First-principles data

Task: estimate the vdW-DF3-opt1 result for Nb5S2 in I4/mmm.
Answer: volume 16.8 Å3/atom

Task: estimate the optPBE-vdW result for VCu in P4/mmm.
Answer: volume 12.7 Å3/atom

Q: What does PBEsol give for vacancy-ordered double perovskite Rb2TeBr6 in Fm-3m?
A: The volume is 34.1 Å3/atom.

Task: estimate the PBEsol result for Co2NiPd in P4/nmm.
Answer: volume 11.5 Å3/atom

Task: estimate the PBEsol result for Cd2STe in I-42d.
Answer: volume 28.9 Å3/atom

Q: What does PBEsol give for Zn8Sn in I4/mmm?
A: The volume is 15.6 Å3/atom.

Q: What does PET-OMat-S (machine-learned potential) give for CdCu4In in F-43m?
A: The volume is 15.0 Å3/atom.

Task: estimate the HSE06 result for YAl in Cmcm (remark: doubtful: it relaxed to a cell whose proportions differ from the given one's by over 8%).
Answer: volume 25.0 Å3/atom

Q: What does PET-OMat-S (machine-learned potential) give for Cd7Se6Te in C2/m?
A: The volume is 24.5 Å3/atom.

Q: What does PBEsol give for L10 PtFe in P4/mmm (+1.6% biaxial strain parallel to (001)) (remark: not the ground state)?
A: The volume is 13.5 Å3/atom.
Measurements on unstrained PtFe (P4/mmm) find a volume of 13.80 Å³/atom (diffraction).

Q: What does CHGNet 0.3.0 (machine-learned potential) give for La2FeScSe6 in Fm-3m (at 3 GPa)?
A: The volume is 22.1 Å3/atom.

Q: What does PBEsol give for RuFe2AlC in P4/mmm?
A: The volume is 11.1 Å3/atom.

Q: What does rVV10 give for C10H10O2S2 in C2/c?
A: The volume is 10.2 Å3/atom.
Measurements on C10H10O2S2 (C2/c) find a volume of 10.54 Å³/atom (153 K, diffraction).

Task: estimate the PBEsol result for CrGa in Pm-3m (uniaxial strain ε = +0.8% along [111]).
Answer: volume 13.8 Å3/atom
In the lab, unstrained CrGa (R-3m) shows a volume of 13.78 Å³/atom (diffraction).

Task: estimate the PBEsol result for Li4YSc3Te8 in C2/m.
Answer: volume 25.4 Å3/atom

Task: estimate the r2SCAN result for Nb2Hf2C3 in R3m.
Answer: volume 13.3 Å3/atom

Q: What does SCAN give for CsCrTe2 in R3m (at 2 GPa)?
A: The volume is 30.9 Å3/atom.

Task: estimate the PBEsol result for Ge2C in C2221.
Answer: volume 14.2 Å3/atom

Q: What does PBEsol give for RhAgNiAl5 in P3m1?
A: The volume is 15.1 Å3/atom.

Task: estimate the SevenNet-0 (machine-learned potential) result for sigma-nickel pyrophosphate (remark: not the ground state).
Answer: volume 10.7 Å3/atom
In the lab, it shows a volume of 10.68 Å³/atom (diffraction).

Task: estimate the r2SCAN result for K3AgH4 in Imm2.
Answer: volume 19.5 Å3/atom

Q: What does HSE06 give for ZrNiGa in P6_3/mmc?
A: The volume is 15.9 Å3/atom.

Q: What does MACE-MPA-0 (machine-learned potential) give for Mg2CdZnTe4 in Cm (uniaxial strain ε = -0.5% along [001])?
A: The volume is 34.0 Å3/atom.

Q: What does r2SCAN+rVV10 give for Fe2Ga2Te5 in P-3m1 (remark: not the ground state)?
A: The volume is 27.3 Å3/atom.